First-principles data

- Nb3CuO8 in No. 14: r2SCANh computed minimum vertical gap between the valence and conduction bands 1.62 eV; vs expt.: smallest direct gap 1.45 eV (powder, optical absorption edge)
- hydrophilite (CaCl2): PBE0 cell volume per atom 29 Å³ per atom; vs expt.: volume 28.09 Å³/atom (diffraction)
- Mo2FeRbO8 in No. 164: rVV10 m_spin(Fe) 3.76 μB; vs expt.: Mo2FeRbO8 (P-3): ordered moment 3.9 μB (for Fe)
- GaSm4SbS9 in No. 41, structure from r2SCAN relaxation: hybrid DFT (HSE06) (remark: 4f levels left out) computed VBM–CBM gap 3.1 eV; vs expt.: band gap 2.23 eV (orthorhombic)
- wurtzite GaN in No. 186: DFT (r2SCAN) (remark: of the electrons alone, at long wavelengths) refr. index 2.33, refractive index anisotropy (Δn) 0.0345; vs expt.: refractive index 2.3 (wurtzite, 300 K)
- baryte (BaSO4), structure from r2SCAN relaxation: diffusion Monte Carlo atomisation energy per atom 5.09 eV/atom; vs expt.: cohesive energy 2929 kJ/mol (298 K, enthalpy of atomisation at 298.15 K)
- pyrochlore Ti2Y2O7: DFT (LDA) (remark: without LO-TO splitting) maximum zone-center phonon frequency (no LO-TO splitting) 792 cm⁻¹
- alpha-InCl, structure from r2SCAN with the rVV10 vdW correction: diffusion Monte Carlo atomisation energy per atom 2.85 eV/atom; vs expt.: cohesive energy 2.95 eV per atom